First-principles data

formula; space group; theory; result; measured
Mn3Ti3O8; P43212; r2SCAN+U; theoretical E_g^dir 1.06 eV; -
NaLa2TaO6; I4/m; HSE06; theoretical E_g^dir 4.97 eV; -
Sr2IrH5; I4mm; HSE06; theoretical E_g^dir 1.26 eV; -
magnesium hexafluorogermanate (MgGeF6); R-3; r2SCAN; theoretical E_g^dir 7.20 eV; -
AlSCl; Iba2; HSE06; theoretical E_g^dir 5.68 eV; -
Cu2GaSe2Br; I-4m2; HSE06; theoretical E_g^dir 1.21 eV; -
Na2HgSe2; Ibam; r2SCAN+rVV10; theoretical E_g^dir 1.19 eV; -
vacancy-ordered double perovskite rubidium hexachlorostannate(IV); Fm-3m; PBE; theoretical E_g^dir 2.53 eV; optical gap 4.42 eV (powder, diffuse reflectance)
NaCuZr2S5; C2/m; HSE06; theoretical E_g^dir 1.48 eV; -
vanadium ferrite (Fe2VO4); C2/m; r2SCAN+U; theoretical E_g^dir 1.13 eV; -
Ac2MgS4; Pnma; HSE06; "theoretical E_g^dir 3.93 eV; theoretical fundamental gap including spin–orbit effects 3.87 eV; calculated density 4.69 g/cm^3; decomposition energy (negative if stable) 51 meV/atom"; -
TiIrP; P63mc; HSE06; theoretical E_g^dir 0.43 eV; -
RbBa2Nb3O10; Cm; HSE06; theoretical E_g^dir 3.74 eV; -
Pb3P2S8; P213; HSE06; theoretical E_g^dir 3.03 eV; smallest direct gap 2.6 eV (cubic)
CaAu2F12; P-4m2; HSE06; theoretical E_g^dir 3.79 eV; -
Sr4PbCeO8; P2/m; r2SCAN; theoretical E_g^dir 2.26 eV; -